Computed values

Task: estimate the r2SCAN+rVV10 result for W2AsTe4 (space group P-3m1).
Answer: magnetization M 0.0 μB/atom

Task: estimate the DFT (r2SCAN) result for CsMoBr4 (space group P21/c).
Answer: magnetization M 0.0 μB/atom

Task: estimate the DFT (r2SCAN) result for AgPdMg2 (space group Fm-3m).
Answer: bulk modulus 87 GPa

Q: What does r2SCAN+U give for MoCuO2 (space group R-3m)?
A: The bulk modulus is 149 GPa.

Q: What does Boltzmann equation in PET-MAD, on a structure that the potential relaxed and DFT didn't give for TiGeO4 (space group I4_1md) (temperature: 300)?
A: The average κL at 300 K (MLIP, BTE) is 8.92 W m-1 K-1, the κL along the highest-κL direction (BTE, MLIP, 300 K) is 10.64 W m-1 K-1, the phonon thermal conductivity κph in the direction where it is lowest, from the Boltzmann equation with an ML potential at 300 K is 8.06 W m-1 K-1, the lattice thermal conductivity anisotropy ratio κ_max/κ_min at 300 K (BTE, machine-learned potential) is 1.32, the orientation-averaged phonon thermal conductivity at 300 K excluding phonon-isotope scattering (BTE with MLIP force constants) is 8.99 W m-1 K-1 and the avg. phonon linewidth/frequency (300 K, BTE, ML potential) is 3.31 %.

Task: estimate the DFT (r2SCAN) result for Al6Pb4O12Te (space group I-43m) (temperature: 300).
Answer: lattice thermal conductivity along the most conductive direction at 300 K (BTE, r2SCAN) 1.35 W m-1 K-1, κL (avg., isotopically pure, 300 K, r2SCAN-BTE) 1.37 W m-1 K-1, τ_4ph⁻¹/τ_tot⁻¹ for heat-carrying modes (r2SCAN-BTE, T = 300 K) 18.8 %, phonon mean free path at which the normalized cumulative κL reaches 0.5 (BTE with r2SCAN, T = 300 K) 1.8 nm, BTE-calculated LTC along the a axis at 300 K using r2SCAN 1.35 W m-1 K-1 and BTE-calculated b-direction phonon thermal conductivity κph at 300 K in r2SCAN 1.35 W m-1 K-1

Q: What does Boltzmann equation in r2SCAN+U give for MnNi2O4 (space group Cmmm) (temperature: 300) (remark: without scattering by spins)?
A: The κl,avg at T = 300 K from r²SCAN+U is 18.3 W m-1 K-1, the lattice thermal conductivity along the least conductive direction at 300 K (BTE, r2SCAN+U) is 12.61 W m-1 K-1 and the ratio of κph along the most conductive direction to that along the least conductive (300 K, Boltzmann equation, r²SCAN+U) is 2.27.

Q: What does DFT (r2SCAN) give for the (10-11) surface of Zn3BeSi2O8 (space group R3)?
A: The specific surface energy is 1.3 J m-2.

Q: What does DFT (r2SCAN) give for the (110) surface of Ca2Al2O5 (space group Ima2)?
A: The specific surface energy is 1.5 J m-2.

Task: estimate the DFT (r2SCAN) result for CuPd4H2 (space group I4/m).
Answer: formation energy -0.1 eV atom⁻¹

Task: estimate the DFT (r2SCAN) result for NbBO4 (space group I41/a).
Answer: crystal density 5.68 g cm⁻³, decomposition energy (negative if stable) 196 meV per atom and E_coh 6.60 eV atom⁻¹
In experiments on NbBO4 (zircon type, I41/amd), the density is 5.27 g/cm³ (X-ray density).

Q: What does r2SCAN0 give for PbK2F6 (space group P-3m1)?
A: The magnetization M is 0.0 μB/atom.

Q: What does DFT (r2SCAN) give for AlTlSiO4 (space group Pnma)?
A: The atomic volume is 15 Å³ per atom.
Experimentally, AlTlSiO4 (P21/c) has a volume of 15.04 Å³/atom (diffraction).

Task: estimate the DFT (r2SCAN) result for Sm6CrO12 (space group R-3).
Answer: crystal density 7.06 g cm⁻³ and decomposition energy (negative if stable) 116 meV per atom

Q: What does r2SCAN+U give for gaudefroyite (Ca4Mn3O15B3C)?
A: The bulk modulus is 114 GPa.

Task: estimate the r2SCAN+U result for NaLiMo2O4 (space group C2/m).
Answer: crystal density 5.40 g cm⁻³ and decomposition energy (negative if stable) 17 meV per atom